formula & symmetry & system & method & result & experiment \\
\hline
TaNb5N6 & P-62m & +1.6% biaxial strain in the (0001) plane & CHGNet 0.3.0 (machine-learned potential) & mean atomic volume 10.9 Å³ per atom & - \\
Cd2 Mg1 S3 & P3m1, #156 & - & PET-OMat-S (machine-learned potential) & mean atomic volume 25.1 Å³ per atom & - \\
Ge2 Li2 Mg1 Si1 & R3m, #160 & - & DFT (PBE) & computed energy band gap 0.00 eV & - \\
Al1 Bi2 O6 Sc1 & P6̄m2, #187 & - & hybrid DFT (HSE06) & computed minimum direct band gap 2.739 eV & - \\
CdO & Fm-3m & - & MACE-MPA-0 (machine-learned potential) & bulk modulus K 123 GPa & bulk modulus 140 GPa \\
C1 Ge2 O6 & C222, #21 & fixed Si₂CO₆ cell & DFT (PBEsol) & average nearest-neighbor distance 1.504 angstrom; average nearest-neighbor distance at the 4-coordinate Ge site 1.694 angstrom & - \\
Ba3 Fe1 N3 & P6₃/m, #176 & - & SCAN & largest local magnetic moment (spin contribution) 1.705 μB & - \\
Fe3 Sn2 V3 & P6̄m2, #187 & +4.5% uniaxial strain parallel to [0001] & DFT (PBE) & DOS within ~0.2 eV of EF 0.809 states/eV per atom; electron spin polarization in an energy window around EF 10.29 %; largest local magnetic moment (spin contribution) 2.176 μB; E_strain 14.78 meV per atom; σ_uniaxial (tensile > 0) 7.527 GPa & - \\
Cs1 I1 & Fm3̄m, #225 & under biaxial strain of +1% in the (111) plane & GW (G0W0 from PBE) & computed minimum direct band gap 5.954 eV & unstrained Cs1 I1 (Pm-3m): band gap 6.14 eV (9 K, three-photon spectroscopy) \\
PbSnSeTe & P4/mmm & +1.5% biaxial strain in the (001) plane & DFT (PBE) & E_strain 4.611 meV per atom; mean biaxial stress (tension positive) 1.591 GPa & - \\
In1 N3 Sc1 Y1 & I4mm, #107 & under biaxial strain of -2% in the (100) plane & WC & directionally averaged hole effective mass (harmonic mean) 0.387 mₑ & - \\
B1 TiC & - & - & DFT (PBEsol) & DOS within ~0.2 eV of EF 0.151 states/eV per atom; mean magnitude of the group velocity on the Fermi surface 5.590 10⁵ m/s; modulus of rigidity (Hill average) 191.8 GPa; Hill-averaged Young's modulus 465.4 GPa; second-order elastic constant C11 565.6 GPa; second-order elastic constant C12 123.2 GPa & shear modulus 187 GPa (single-crystal shear modulus on the glide plane), Young's modulus 448 GPa (bulk value), C11 512 GPa (single crystal), C12 113 GPa \\
ordered NiGe₀.₂₅Si₀.₇₅ & R3, #146 & under biaxial strain of -0.5% in the (0001) plane & DFT (r2SCAN) & DOS within ~0.2 eV of EF 0.313 states/eV per atom; E_strain 0.509 meV per atom; mean biaxial stress (tension positive) -1.372 GPa & - \\
Ir1 Ru1 & Pm3̄m, #221 & - & WC & DOS within ~0.2 eV of EF 1.927 states/eV per atom; mean magnitude of the group velocity on the Fermi surface 3.126 10⁵ m/s; electron spin polarization in an energy window around EF 9.05 %; largest local magnetic moment (spin contribution) 0.504 μB & - \\
ordered Ge₀.₇₅Sn₀.₂₅ & P3m1, #156 & - & DFT (PBEsol) & formation energy per atom 0.06 eV per atom & - \\
O4 Ta1 W1 & Cmmm, #65 & - & rSCAN & DOS within ~0.2 eV of EF 0.482 states/eV per atom & - \\